* Sb₂STe₂ (#166), freestanding sheet, 2-layer: r2SCAN+D3(BJ) average electron effective mass 0.11 mₑ
* PbKP (#186), (112̄0) surface plane, d_slab = 4.1 Å: hybrid DFT (HSE06) specific surface energy 0.34 J m-2
* Sn₃Sb₂Se₆ (#162), (101̄1) surface plane, d_slab = 9.3 Å: hybrid DFT (HSE06) theoretical band gap 0.64 eV
* KGeH3 (P21/m): r2SCAN+rVV10 theoretical max. energy gap near E_F 2.678 eV, theoretical occupied-unoccupied gap 2.678 eV
* Mo₂Ta₂C₃ (#12): hybrid DFT (HSE06) theoretical band gap 0.00 eV
* Ni2Al2Se5 (P-3m1), sheet, 2 layers: hybrid DFT (HSE06) (remark: not the ground state; doubtful) density of states within about 0.2 eV of the Fermi energy 0.301 states/eV per atom
* CoZr₂Sc, thin film exposing the (100) face, roughly 9 angstroms thick, using the ordered phase's crystallographic axes, outermost cobalt atoms replaced by nickel: DFT-PBEsol density of states within about 0.2 eV of the Fermi energy 1.345 states/eV per atom
* TiTa₂O₆ (#136), (001) surface plane, d_slab = 4.4 Å: DFT-PBEsol valence band maximum below the vacuum level 4.54 eV
* TlCl (#225), lead at the thallium position, 1/16 substitution: DFT (LDA) theoretical max. energy gap near E_F 1.620 eV, theoretical occupied-unoccupied gap 0.000 eV; vs experiment: undoped TlCl (Pm-3m): band gap 3.2 eV (single crystal, luminescence excitation spectra)
* ordered BeSn₀.₅Si₀.₅P₂ (#82), (100) surface plane, d_slab = 10.5 Å: SCAN+rVV10 valence band maximum below the vacuum level 5.13 eV
* B2 VRu (Pm-3m), Ir substituting for V, 1 in 16: DFT-PBEsol density of states within about 0.4 eV of the Fermi energy 1.207 states/eV per atom
* GaMn₆ScGe₅ (#187), neutral vacant germanium site (site 1 of 4), 39-atom simulation cell: DFT (LDA) density of states within about 0.4 eV of the Fermi energy 0.861 states/eV per atom, electron spin polarization in an energy window around E_F 21.94 %, largest single-site spin moment (m_max) 1.979 μ_B